{"compound": "MgGe2O5", "space_group": "Pbam", "method": "r2SCAN", "volume [Å³ per atom]": 10.1}
{"compound": "NbAsTe", "space_group": "C2/m", "method": "PET-OMat-S (machine-learned potential)", "volume [Å³ per atom]": 21.1}
{"compound": "TaNb2WMo4", "space_group": "P2/m", "method": "r2SCAN+SOC", "volume [Å³ per atom]": 16.4}
{"compound": "ZnAlAsS", "space_group": "Cm", "method": "PET-OMat-S (machine-learned potential)", "volume [Å³ per atom]": 22.0}
{"compound": "Nb5SeO", "space_group": "Cmmm", "method": "HSE06+D3(BJ)", "remark": "doubtful: it relaxed to a cell whose proportions differ from the given one's by over 8%", "volume [Å³ per atom]": 15.9}
{"compound": "Al2Ga3N3As2", "space_group": "C2", "method": "r2SCAN", "volume [Å³ per atom]": 14.7}
{"compound": "Zr2TiSe3Te3", "space_group": "Cm", "method": "r2SCAN+D3(BJ)", "volume [Å³ per atom]": 27.3}
{"compound": "B4PAsSb2", "space_group": "R3m", "method": "PBEsol", "volume [Å³ per atom]": 15.1}
{"compound": "CuAlTe2", "space_group": "P3m1", "method": "PBEsol+D3(BJ)", "volume [Å³ per atom]": 26.1}
{"compound": "RhAgCu5Ta", "space_group": "P4/mmm", "method": "r2SCAN", "remark": "doubtful: the cells may differ in a second way, such as a distortion that only some of them made, so their differences needn't come from the stated change", "volume [Å³ per atom]": 13.5}
{"compound": "Ca2AgPdZn", "space_group": "C2/c", "method": "PBEsol", "volume [Å³ per atom]": 21.8}
{"compound": "Al2PAs", "space_group": "P-1", "method": "PET-OMat-S (machine-learned potential)", "volume [Å³ per atom]": 17.4}
{"compound": "MgTiRhPt", "space_group": "P-42m", "method": "PET-OMAD-S (machine-learned potential)", "volume [Å³ per atom]": 14.9}
{"compound": "TaPd3", "space_group": "P63/mmc", "method": "SevenNet-l3i5 (machine-learned potential)", "volume [Å³ per atom]": 15.7, "lab value": "TaPd3 (I4/mmm): volume = 15.01 Å³/atom (diffraction)"}
{"compound": "SiGe", "space_group": "P4122", "method": "GAM", "volume [Å³ per atom]": 22.1}
{"compound": "Rb2SnI6", "space_group": "P21/c", "method": "MACE-MPA-0 (machine-learned potential)", "volume [Å³ per atom]": 46.4, "lab value": "Rb2SnI6 (Fm-3m): volume = 43.36 Å³/atom (diffraction)"}